Simulation summary

1. BMg6Si2 (P-62m, hexagonal), cell parameters taken from Ti6BSi2: DFT-PBE calculated band gap 0.00 eV
2. Ag5PdSn2 (Pmm2, orthorhombic), +3% biaxial strain parallel to (100): DFT-PBE mean in-plane stress, positive in tension 3.237 GPa
3. LaNb2O8Y (C2, monoclinic), under +3.38% shear between [001] and [010]: HSE06@PBE calculated band gap 5.73 eV
4. Al3AsGa3P5 (Pmm2, orthorhombic), ε_[100] = -0.5%, uniaxial: GFN1-xTB (tight binding) energy relative to the unstrained cell 0.158 meV/atom, uniaxial stress, positive in tension -0.463 GPa
5. BiO6SbSr (P312, trigonal), external pressure of 10 GPa: DFT-PBEsol lattice constant a 5.375 Å, lattice constant c 4.965 Å, density 6.876 g/cm³, mean distance to the nearest neighbour 2.047 Å, shortest distance from Bi to its first shell of neighbours 2.088 Å, longest distance from Bi to its first shell of neighbours 2.088 Å
6. Cd2RhW (Fm-3m, cubic): DFT-PBE (remark: doubtful: the cell is unstable against strain in DFT) elastic constant C11 125.9 GPa, elastic constant C12 157.5 GPa, elastic constant C44 78.80 GPa
7. h-scandium mononitride (P63/mmc, hexagonal): DFT (LDA) shear modulus (Hill average) 73.51 GPa, Young's modulus (Hill average) 194.4 GPa, Poisson's ratio (Hill average) 0.322, longitudinal speed of sound in a polycrystal 8.572 km/s, transverse speed of sound in a polycrystal 4.390 km/s
8. AgCu (P3m1, trigonal): DFT (LDA) density of states within about 0.2 eV of the Fermi level 0.273 states/eV per atom, mean Fermi velocity 11.60 10⁵ m/s
9. zirconium(IV) telluride (P-3m1, trigonal), +0.75% biaxial strain parallel to (0001): PBE+D3(BJ) lattice constant a 3.905 Å, lattice constant c 6.515 Å, density 6.688 g/cm³, mean distance to the nearest neighbour 2.892 Å, shortest distance from Te to its first shell of neighbours 2.892 Å, longest distance from Te to its first shell of neighbours 2.892 Å; vs measured: unstrained ZrTe2 (CdI2 type, P-3m1): a = 3.95 Å; unstrained ZrTe2 (P-3m1): density 6.38 g/cm³
10. AgC2Mg (P-6m2, hexagonal), external pressure of 6 GPa: PET-MAD-S 1.6 (machine-learned potential) volume 13.2 Å³ per atom
11. Y2GaInN4 (I-4m2): MS2 hole mass (harmonic mean over directions) 0.853 m_e
12. C5Ge3W2 (I-4m2, tetragonal): PET-MAD-S 1.6 (machine-learned potential) elastic constant C44 39.88 GPa, Poisson's ratio (Hill average) 0.364, longitudinal speed of sound in a polycrystal 5.574 km/s, transverse speed of sound in a polycrystal 2.579 km/s, elastic Debye temperature 374.4 K
13. titanium monocarbide (P3m1, trigonal): rVV10 density 4.344 g/cm³, mean distance to the nearest neighbour 1.918 Å, lattice constant a 2.922 Å, lattice constant c 9.290 Å, mean distance from the Ti site to its first shell of neighbours 2.043 Å; vs measured: TiC (NaCl type, Fm-3m): density 4.938 g/cm³ (X-ray density)
14. ordered HfS0.5Se1.5 (P3m1, trigonal), +1% biaxial strain parallel to (0001): PBE+D3(BJ) volume 23.9 Å³ per atom
15. GeSSe, 2D sheet, biaxial in-plane strain ε = +1.6%: RPBE+D3 (remark: doubtful) ionization energy 5.78 eV
16. HfTaTe8Zr2 (P2/m, monoclinic): optB88-vdW density of states within about 0.4 eV of the Fermi level 0.420 states/eV per atom
17. ordered AlP0.5As0.5 (R3m, rhombohedral), +2.4% biaxial strain parallel to (0001): PBE+D3(BJ) energy relative to the unstrained cell 13.22 meV/atom, mean in-plane stress, positive in tension 3.954 GPa
18. O6PbSr2Ti (Amm2, orthorhombic): DFT (LDA) calculated smallest direct gap 1.970 eV
19. AgNaNb2O6 (R3, rhombohedral): MACE-MPA-0 (machine-learned potential) formation energy -2.26 eV per atom
20. Y3Cu2 (P63/m), +2% biaxial strain in the (11-20) plane: DFT-PBEsol volume 23.4 Å³ per atom
21. MoPt2-type Ni2V, ε_[010] = -1%, uniaxial: DFT-PBEsol lattice constant a 2.504 Å, lattice constant b 3.487 Å, lattice constant c 7.530 Å, density 8.502 g/cm³, mean distance to the nearest neighbour 2.483 Å, shortest distance from Ni to its first shell of neighbours 2.480 Å; vs measured: Ni2V (Immm): a = 2.559, b = 3.549, c = 7.641 Å (diffraction, on the paper's own axes)
22. AlLa2NiO6 (P4/mmm, tetragonal): DFT-PBEsol magnetic moment 0.02 μB per atom
23. PbNbCSn (P3m1), at 1 GPa: DFT-PBE density of states within about 0.2 eV of the Fermi level 0.672 states/eV per atom
24. Co2AgCu (R3m), +1% biaxial strain in the (0001) plane: DFT-PBEsol strain normal to the (0001) plane -0.698 %
25. w-boron nitride, +1.2% biaxial strain parallel to (0001): PBE+D4 energy relative to the unstrained cell 5.343 meV/atom, mean in-plane stress, positive in tension 12.30 GPa
26. ordered Zr0.5Ti0.5NI (Pmm2, orthorhombic), ε = -2.4% along [100], all other strain components zero: PBE+D2 calculated smallest direct gap 0.305 eV
27. Sb2SiZn (R3m, rhombohedral): r2SCAN+rVV10 volume 27.3 Å³ per atom
28. HfN3Zr2 (P-3m1, trigonal), ε_[11-20] = +1.2%, uniaxial: DFT-PBEsol volume 11.7 Å³ per atom
29. PtNiGe2 (Pmn21), +0.5% biaxial strain in the (001) plane: DFT (r2SCAN) longest distance from Ge to its first shell of neighbours 2.590 Å, strain normal to the (001) plane -0.590 %
30. wurtzite aluminium nitride (P63mc, hexagonal), under +1.2% shear between [0001] and [11-20]: MACE-MPA-0 (machine-learned potential) energy relative to the unstrained cell 0.488 meV/atom, shear stress 1.217 GPa
31. Ge2BiGaS5 (P3m1), at 1.5 GPa: DFT (LDA) (remark: doubtful: the gap is so narrow that the bands may be crossed or inverted) calculated smallest direct gap 0.370 eV
32. GeSb2Se4 (I-4m2, tetragonal): DFT (LDA) (remark: doubtful: it includes the strain energy of another functional's geometry) formation energy -0.14 eV per atom